Simulation summary

With r2SCAN+rVV10, we obtain for WMo₂O₇ in No. 14 (remark: the magnetic order is undecided) a maximum local moment m_max of 0.20 μ_B, a net magnetization of 0.00 T, an absolute DOS spin polarization at EF of 0.00 % and an energy change from FM to the most stable non-FM ordering of -1 meV per magnetic atom.
Calculations on ZnMo₃N₆ in No. 160 with r²SCAN yield a theoretical density of 7.59 g/cc and a cohesive energy (E_coh) of 5.12 eV/atom.
Calculations on MgSn3As2Br2 in P-3m1 with r2SCAN+rVV10 yield an average volume per atom of 28.2 Å³ per atom.
With r2SCAN+rVV10, we obtain for Sn₃MoO₆ in No. 7 a ΔHf of -1.27 eV/atom.
Calculations on NbInSn in Fddd with r²SCAN yield a theoretical density of 7.71 g/cc, a formation energy with respect to competing phases of 83 meV per atom, a cohesive energy (E_coh) of 4.08 eV/atom and a DOS(EF) of 0.43 per eV per atom.
Calculations on the (001) surface of Cs8CrO5(N3)3F in P1 (no spin) with r2SCAN+rVV10 (remark: perhaps lowered by a distortion) yield a surface energy per unit area of 0.23 J m⁻².
Calculations on K₄FeTe₃ in No. 11 with HSE06 yield a net spin moment of 0.00 μ_B/atom.
Calculations on Li₂Zn₃P₂H₂ in No. 1 with r²SCAN yield an average volume per atom of 17.3 Å³ per atom.
Calculations on NaMoRe₂O₆ in No. 2 with r²SCAN yield a formation energy with respect to competing phases of 53 meV per atom.
Calculations on La2CuSiN4 in P-1 with r²SCAN yield a maximum local moment m_max of 0.12 μ_B, a net magnetization of 0.01 T, an absolute DOS spin polarization at EF of 17 % and an energy change from FM to the most stable non-FM ordering of 28 meV per magnetic atom.
With r²SCAN, we obtain for V₂WO₈ in No. 8 a net spin moment of 0.00 μ_B/atom.
With r²SCAN, we obtain for Ba₃MgO₄ in No. 129 a ΔHf of -2.78 eV/atom.
Calculations on K₄NbB₃N₆ in No. 229 with HSE06 yield a theoretical energy band gap of 1.09 eV.
With HSE06, we obtain for KSrSb in No. 216 a theoretical energy band gap of 1.94 eV.
Calculations on AgBI₄ in No. 82 with r2SCANh yield a ΔHf of -0.20 eV/atom.
With r²SCAN, we obtain for MnPd2Al6 in I4/mmm a theoretical density of 4.60 g/cc, a formation energy with respect to competing phases of 156 meV per atom, a cohesive energy (E_coh) of 4.05 eV/atom and a DOS(EF) of 0.43 per eV per atom.
With r²SCAN, we obtain for MgOs₂O₆ in No. 136 a maximum local moment m_max of 1.03 μ_B, a net magnetization of 0.00 T and an energy change from FM to the most stable non-FM ordering of -145 meV per magnetic atom.
Calculations on VO₂ in No. 84 (u: 7.5, double counting: following, kelvin: 600) with PBEsol+DMFT at 600 K with U = 7.5 eV, paramagnetic yield a gap in the paramagnetic DMFT spectral function of 0.5 eV, a largest screened local moment along one axis from paramagnetic DMFT of 0.99 μ_B and a highest DMFT-calculated instantaneous local moment along the quantization axis of 1.53 μ_B. In the lab, VO2 (monoclinic M1, P21/c) shows a band gap of 0.6 eV.
Calculations on Pd₃Te₄ in No. 164 with r2SCAN+rVV10 yield a ΔHf of -0.35 eV/atom.
Calculations on Ba3FeWN5 in C2/m with PET-OMat, harmonic, on a structure that the potential relaxed and DFT didn't yield a minimum optical mode frequency at Γ from a machine-learning force field (MLFF, imaginary modes negative) of 39 cm⁻¹, a ML-potential frequency of the top Gamma-point phonon excluding the LO shift of 873 cm⁻¹, a lowest phonon frequency at cell-doubling wavevectors from a machine-learning potential (negative if imaginary) of 20 cm⁻¹, a frequency of the most unstable phonon mode with a machine-learned interatomic potential (negative, or 0 if all modes are stable) of 0 cm⁻¹, a maximum phonon frequency (machine-learning potential) of 876 cm⁻¹ and an average phonon frequency from a machine-learning interatomic potential of 277 cm⁻¹.
With r²SCAN, we obtain for TaMnAl in No. 63 a theoretical density of 9.76 g/cc, a formation energy with respect to competing phases of -26 meV per atom, a cohesive energy (E_coh) of 5.22 eV/atom and a DOS(EF) of 0.59 per eV per atom.
With r²SCAN, we obtain for KTlBiF₆ in No. 7 a theoretical density of 6.21 g/cc, a formation energy with respect to competing phases of 22 meV per atom and a cohesive energy (E_coh) of 3.68 eV/atom.
With PBEsol+DMFT at 600 K with a fixed double counting, paramagnetic, we obtain for LuFe₂GeC in No. 63 (double counting: fixed, bands: pbesol, kelvin: 600) a gap in the paramagnetic DMFT spectral function of 0.0 eV, a correlation-induced mass enhancement calculated with DMFT of 2.10, an electronic specific heat coefficient γ per formula unit from dynamical mean-field theory of 35.2 mJ/(mol K²), a largest screened local moment along one axis from paramagnetic DMFT of 0.74 μ_B and a highest DMFT-calculated instantaneous local moment along the quantization axis of 1.87 μ_B.
With PBEsol+DMFT at 600 K with U = 6.2 eV and a fixed double counting, we obtain for Zr₂Nb₄Fe₇ in No. 166 (u: 6.2, double counting: fixed, bands: pbesol, kelvin: 600) a magnetic-ion share of the DMFT DOS at the gap edge where that share is smaller (0 if gapless or if a wide band sets the gap) of 0.00 %.